cesium strontium antimonide (CsSrSb) (P4/nmm) by DD-RSH-CAM => computed smallest valence-to-conduction band gap at the same k-point 2.229 eV
BaSnBiTaO6 (Cm) by HSE06 => computed smallest valence-to-conduction band gap at the same k-point 3.567 eV
SrCaCdAsSb (Cmc2_1), +2% axial strain along [100] at fixed cross-section by M11 => computed smallest valence-to-conduction band gap at the same k-point 5.228 eV
stannite Cu2HgGeS4 (I-42m), +3.38% shear strain between [001] and [110] by HSE06 => computed smallest valence-to-conduction band gap at the same k-point 1.095 eV; vs experimental value: unstrained Cu2HgGeS4 (high-temperature orthorhombic, Pmn21): band gap 1.6 eV
Ba2SeTe (P4/mmm) by r²SCAN50 => computed smallest valence-to-conduction band gap at the same k-point 4.712 eV
Al3PAsSb (C222_1), under 4.5 GPa pressure by DD-RSH-CAM => computed smallest valence-to-conduction band gap at the same k-point 1.751 eV
IO2F (Cc) by rMS-RPBEl => computed smallest valence-to-conduction band gap at the same k-point 2.621 eV
mercury lead selenide (HgPbSe2) (P-4m2) by mBEEF => computed smallest valence-to-conduction band gap at the same k-point 0.984 eV
C40 CrSi2 (P6222) by r²SCANh => computed smallest valence-to-conduction band gap at the same k-point 1.434 eV; vs experimental value: smallest direct gap 0.67 eV (optical absorption)
In2Al2As3Sb (R3m), +3% axial strain along [1-100] at fixed cross-section by LAK (remark: doubtful: the gap is so narrow that the bands may be crossed or inverted) => computed smallest valence-to-conduction band gap at the same k-point 0.045 eV
tin monotelluride (SnTe) (Pnma) by LDA (VWN) (remark: doubtful: the gap is so narrow that the bands may be crossed or inverted) => computed smallest valence-to-conduction band gap at the same k-point 0.533 eV; vs experimental value: SnTe (Fm-3m): band gap 0.2 eV
carborundum (SiC) (P3m1), +3% axial strain along [11-20] at fixed cross-section by r2SCAN => computed smallest valence-to-conduction band gap at the same k-point 3.209 eV; vs experimental value: unstrained SiC (cubic, F-43m): smallest direct gap 6.0 eV (300 K)
Sr2CaBN3 (P4/mmm) by HSE06 => computed smallest valence-to-conduction band gap at the same k-point 1.656 eV
tin silicide (SnSi5) (P2/m) by HSE06 => computed smallest valence-to-conduction band gap at the same k-point 0.606 eV
NaNbOCl4 (C2) by DD-r²SCANH+SOC => computed smallest valence-to-conduction band gap at the same k-point 4.736 eV
MgHg3ZnTe5 (R3m), at 6 GPa by MS0 (remark: doubtful: the gap is so narrow that the bands may be crossed or inverted) => computed smallest valence-to-conduction band gap at the same k-point 0.130 eV
zinc(II) bromide (ZnBr2) (P-3m1) by HSE06+D3 => computed smallest valence-to-conduction band gap at the same k-point 4.660 eV
tellurium(IV) oxide (TeO2) (C2) by DD-r²SCANH => computed smallest valence-to-conduction band gap at the same k-point 4.450 eV; vs experimental value: TeO2 (alpha-TeO2 (paratellurite), P41212): smallest direct gap 3.79 eV (powder, diffuse reflectance spectroscopy)
Hf2PtS5Se (P3m1), uniaxial strain ∥ [1-100]: +2% by rVV10 => computed smallest valence-to-conduction band gap at the same k-point 1.223 eV
beta-tellurium(VI) oxide, biaxially strained by -3% in the (0001) plane, cell otherwise fixed by SOGGA11-X => computed smallest valence-to-conduction band gap at the same k-point 5.668 eV, total energy per atom referenced to zero strain 17.58 meV/atom, mean in-plane stress σ_∥ (positive = tensile) -8.210 GPa
ordered SrSe0.5Te0.5 (P4/nmm) by r2SCAN => computed smallest valence-to-conduction band gap at the same k-point 2.372 eV
CS14 (R-3m) by HSE06+D3 => computed smallest valence-to-conduction band gap at the same k-point 3.775 eV
P2Se3 (P-3m1) by HSE06+D3(BJ) => computed smallest valence-to-conduction band gap at the same k-point 0.635 eV
intermetallic LiZrIrPb (F-43m), cell parameters taken from LiZrIrSn by HSE06 => computed smallest valence-to-conduction band gap at the same k-point 2.651 eV